Simulation summary

Formula, Symmetry, experiment, Method, Remark, Result
tetragonal Sr₂Pd₄As₃, "I4̄m2, tetragonal", -, r2SCAN, "metallic, and in good metals electrons carry most of the heat", K/G 2.83; v_l 4.31 km s⁻¹; transverse speed of sound 2.11 km s⁻¹; average sound speed v_avg 2.37 km s⁻¹; Debye temperature θ_D 256 K; lower limit of lattice thermal conductivity 0.63 W/m-K
hexagonal CaMgSi (calcium magnesium silicide), "P6̄2m, hexagonal", "CaMgSi (Pnma): volume = 22.93 Å³/atom (296 K, diffraction)", r2SCAN, -, mean atomic volume 22.7 A^3/atom
triclinic VN₃S₂Cl₂, "P1̄, triclinic", -, r2SCAN+rVV10, -, incompressibility 18 GPa
Ti6Co5Cu, Immm, -, r2SCAN, -, mean atomic volume 13.5 A^3/atom
orthorhombic MgRuCuZn, "Pmmm, orthorhombic", -, r2SCAN, -, bulk resistivity times mean free path along the axis where the product is largest 26.1 ×10⁻¹⁶ Ω m²
K2TlTeS, P21/m, -, r2SCAN+rVV10, -, mean energy of the filled tellurium 5s states measured from the Fermi level -11.04 eV; tellurium 5p occupation number per atom 4.5; mean energy of the filled tellurium 5p states measured from the Fermi level -2.30 eV; sulfur 3p occupation number per atom 5.1; mean energy of the filled sulfur 3p states measured from the Fermi level -2.02 eV
monoclinic K₂Cd₂TeSe₂, "C2/m, monoclinic", -, r2SCAN+rVV10, -, effective hole mass parallel to b 0.29 m_0; hole effective mass at 4° from the normal to the bc plane 8.4 m_0; hole effective mass m_h* at 4° from [001] 17 m_0
tetragonal CaCrFeC₂, "I4̄m2, tetragonal", -, r2SCAN, -, optical reflectivity R at 450 nm 36 %; optical reflectivity R at 550 nm 36 %; optical reflectivity R at 633 nm 40 %; optical reflectivity R at 650 nm 40 %
rhombohedral Y₄PtZn₂Al, "R3̄m, rhombohedral", -, r2SCAN, -, density of states at the Fermi energy 0.47 per eV per atom
orthorhombic RbNaNiAs₂, "Cmcm, orthorhombic", -, r2SCAN, -, incompressibility 29 GPa
TaVMn4, F-43m, -, r2SCAN, -, maximum integrated spin magnetization within an atomic sphere 2.48 μ_B
trigonal LiTlOsBr₆, "P3̄1c, trigonal", -, r2SCAN+rVV10, -, density of states effective mass for electrons 14 m_0; effective DOS N_c (T = 300 K) 1.3e+21 cm⁻³; E(next same-spin CB) − E(lowest CB) 0.00 eV; m_h* 13 m_0; valence-band density-of-states effective mass 9.8 m_0; hole effective density of states (Nv) at 300 K 7.7e+20 cm⁻³
triclinic Bi₂MgF₁₂, "P1̄, triclinic", -, r2SCAN+rVV10 shifted to the HSE06 gap, -, long-wavelength limit of the optical refractive index n_∞ 1.60; ε_∞ 2.55; RI at 589 nm 1.62; zero-frequency electronic birefringence Δn(0) 0.027; birefringence at a wavelength of 589 nm 0.029; constringence 33
HfRhPtAu, I-4m2, -, r2SCAN, -, gold 5d occupation number per atom 9.6; mean energy of the filled gold 5d states measured from the Fermi level -5.01 eV
hexagonal Y₂FeGa₃, "P6₃/mmc, hexagonal", -, r2SCAN, -, net magnetic moment μ 0.00 μB/atom
rhombohedral LaScSe₂, "R3̄m, rhombohedral", -, r2SCAN, -, L* 60; CIE 1976 a* coordinate 15; CIELAB b* 33; chroma C* 36